LuPd2Al in No. 225 | r2SCAN, for the best-conducting or the mean polarisation | lowest plasmon energy for the most conductive or the average polarisation: 14.54 eV
Rh4Si3P in No. 146 | DFT-r2SCAN | net magnetization: 0.00 Bohr magnetons per atom
cesium zinc trifluoride in No. 194, temperature: 300 | Boltzmann equation in r2SCAN | κl,avg (300 K, phonon BTE, r2SCAN): 2.21 W/mK
CaPd2As2 in No. 139 | DFT-r2SCAN | ħω_p (r²SCAN): 4.96 eV | ρ(300 K) for 8 nm × 8 nm wire from r2SCAN: 26.7 μΩ·cm | ρph(77 K) from Ziman's resistivity formula: 5.52 μΩ·cm | temperature coefficient of the phonon-limited resistivity at room temperature in r2SCAN: 0.35 % per K | Drude relaxation time at room temperature (r2SCAN): 7.5 fs | maximum-to-minimum directional resistivity ratio from the r²SCAN functional: 2.35
Ag3PSe4 in Pmn21 | DFT-r2SCAN | calculated density: 5.71 g/cc | energy relative to the most stable decomposition products: 2 meV/atom | cohesive energy per atom: 2.92 eV per atom
Li3Pb in Fm-3m | linear response in PBEsol | electron-phonon coupling constant λ: 0.47
AlAsO4 in I41md | time-dependent r2SCAN | energy loss at the strongest EEL peak by time-dependent density functional theory: 27.1 eV
CaIrSn2 in Cmcm | DFT-r2SCAN | mean atomic volume: 22.2 A^3/atom
KInCl2 in No. 63 | DFT-r2SCAN | electronic dielectric permittivity εel (r2SCAN meta-GGA): 4.09
Heusler ScNi2Sn in No. 225 | DFT-r2SCAN | ρ(300 K) for 8 nm × 8 nm wire from r2SCAN: 54.4 μΩ·cm
cubic spinel zinc gallate | a calculation of effective masses (r2SCAN on HSE06's structure, without spin-orbit coupling) | absolute VBM offset between spin channels: 0.00 eV
Sc2PtAu in No. 225 | DFT-r2SCAN | mean atomic volume: 18.5 A^3/atom
Ti2InB2 in No. 187 | DFT-r2SCAN | calculated density: 5.98 g/cc | energy relative to the most stable decomposition products: -24 meV/atom | cohesive energy per atom: 5.63 eV per atom | density of states at the Fermi level: 0.27 per eV per atom
ScCuGe in No. 189 | DFT-r2SCAN | net magnetization: 0.00 Bohr magnetons per atom
Li2BaW2O8 in No. 147 | DFT-r2SCAN | net magnetization: 0.00 Bohr magnetons per atom
potassium monoxide in No. 189 | HSE06+D3 | calculated direct band gap: 3.77 eV | calculated density: 2.86 g/cc | energy relative to the most stable decomposition products: 21 meV/atom; vs lab value: K2O (cubic, Fm-3m): density = 2.32 g/cm³ (293 K, listed as specific gravity)
LaNi2Pt3 in No. 191 | DFT-r2SCAN | calculated density: 13.84 g/cc | energy relative to the most stable decomposition products: -15 meV/atom | cohesive energy per atom: 5.76 eV per atom | density of states at the Fermi level: 0.76 per eV per atom
SrMgAl2 in Cmcm | DFT-r2SCAN | ΔHf: -0.20 eV per atom
Li2CuSi in No. 216 | anisotropic Eliashberg theory in PBEsol | anisotropic Eliashberg Tc: 0.0 K
CsCl-type YZn | DFT-r2SCAN | width of the energy window where the principal components of Re ε differ in sign: 0.00 eV | lowest principal plasma energy: 4.45 eV | LSPR quality factor −ε′/ε″ (λ = 633 nm): 0.00 | power reflection coefficient at 633 nm: 50 %
MoSe2 in P63/mmc | a calculation of effective masses (r2SCAN on HSE06+D3's structure, without spin-orbit coupling) | avg. mh*: 0.86 mₑ | electron density-of-states effective mass: 1.85 mₑ | m*e along the lightest axis: 0.43 mₑ | largest principal value of the conduction-band effective mass tensor: 0.67 mₑ | splitting between the lowest and next conduction bands at the conduction band minimum: 0.93 eV | density of states effective mass of holes mdh: 0.88 mₑ; vs lab value: MoSe2 (1H monolayer, P63/mmc): electron mass = 0.8 m_e (monolayer, temperature dependence of Shubnikov-de Haas oscillation amplitude); MoSe2 (P63/mmc): hole mass = 0.6 m_e (monolayer, 80 K, micro-ARPES)
Na3LuF6 in No. 8 | DFT-HSE06 | calculated direct band gap: 8.69 eV
KYS2 in No. 166 | DFT-PBE | m*e along the lightest axis: 0.548 mₑ | largest principal value of the conduction-band effective mass tensor: 0.82 mₑ | electron density-of-states effective mass: 1.555 mₑ | splitting between the lowest and next conduction bands at the conduction band minimum: 2.60 eV | hole effective mass in the lightest direction: 0.645 mₑ | maximum eigenvalue of the hole effective-mass tensor: 4.427 mₑ
Nd2Si2O7 in P21/c | DFT-r2SCAN | G-modulus: 52 GPa | Young's modulus: 134 GPa; vs lab value: Nd2Si2O7 (type A, P41): Young's modulus = 153 GPa (ceramic, 300 K, nanoindentation)